Computed values

When ZnMo3S4 in P1 is calculated with r²SCAN, the volume is 17.8 Å³ per atom.

When the lanthanum rhodium boride LaRh2B2 in I4/mmm is calculated with r²SCAN, the volume is 15.3 Å³ per atom.

We ran r2SCAN+rVV10 on Ag1 In1 Si1 Te4 in I-4 and found that its volume is 31.6 Å³ per atom.

When orthorhombic SiP2 in Pnma is calculated with r²SCAN, the volume is 21.5 Å³ per atom. As measured, SiP2 (Pa-3) has a volume of 15.36 Å³/atom (diffraction).

When N2 Te1 Th2 in I4/mmm is calculated with r2SCAN+rVV10, the volume is 21.9 Å³ per atom. Measurements on N2 Te1 Th2 (I4/mmm) find a volume of 21.81 Å³/atom (diffraction).

We ran r²SCAN on TmAg2SbS4 in P2 and found that its volume is 22.1 Å³ per atom.

We ran r²SCAN on Ag2 S4 Si1 Tl2 in Ibam and found that its volume is 23.9 Å³ per atom.

When PtSeS in P212121 is calculated with r2SCAN+rVV10, the volume is 21.4 Å³ per atom.

When monoclinic Ba2MgSi2O7 is calculated with r²SCAN, the volume is 14.9 Å³ per atom.

When I1 Sb1 in C2/m is calculated with rev-vdW-DF2, the volume is 38.2 Å³ per atom.

When Ba1 Nb1 O6 Sb1 in Pc is calculated with r²SCAN, the volume is 13.8 Å³ per atom.

We ran r²SCAN on the titanium niobium gallium carbide TiNbGaC in P63mc and found that its volume is 14.0 Å³ per atom.